Calculated properties

## rhombohedral CoFe2Pd [#160]
PET-OMat-S (machine-learned potential) results
lowest optical phonon at the zone centre (negative if imaginary): 43.90 cm⁻¹

## trigonal AgCu3Ta2 [#156]
GGA-PBEsol results
density of states within about 0.2 eV of the Fermi level: 0.622 states/eV per atom

## Ge4SSe3 [Pm]
GW (G₀W₀@PBE) results
calculated band gap: 1.29 eV
expt.: GeS0.25Se0.75 (alloy, Pnma): band gap = 1.27 eV (nanostructure, diffuse reflectance)

## monoclinic Al3As2GaSb2 [#6], +1% strain applied along the [010] axis
PET-OMat-S (machine-learned potential) results
energy relative to the unstrained cell: 0.637 meV/atom
uniaxial stress, positive in tension: 0.777 GPa

## Mg2Pb [Fm-3m], +0.75% biaxial strain in the (001) plane
GGA-PBE results
remark: doubtful: the k-mesh, or the interpolation on it, may be too coarse
density of states within about 0.2 eV of the Fermi level: 0.118 states/eV per atom

## ErP2 [P6/mmm]
GGA-PBEsol results
energy of formation: -0.82 eV/atom

## trigonal SiSn [#156], under biaxial strain of -1% in the (0001) plane
GGA-PBEsol results
calculated smallest direct gap: 0.358 eV

## trigonal N6Ta3Ti2W [#143], under biaxial strain of -1.2% in the (0001) plane
GGA-PBE results
density of states within about 0.4 eV of the Fermi level: 0.143 states/eV per atom
energy relative to the unstrained cell: 6.872 meV/atom
mean in-plane stress, positive in tension: -8.252 GPa

## hexagonal Cd2SeTe [#187]
GGA-PBE results
energy of formation: -0.33 eV/atom

## hexagonal MoReTe4 [#187], pressure: 1.5 GPa
rVV10 results
change in volume: -3.668 %

## cubic In2LiPt [#225]
PET-OMAD-S (machine-learned potential) results
longitudinal speed of sound in a polycrystal: 3.553 km/s
transverse speed of sound in a polycrystal: 1.630 km/s
elastic Debye temperature: 211.6 K

## rhombohedral LuO3Y [#155]
SCAN results
calculated smallest direct gap: 4.757 eV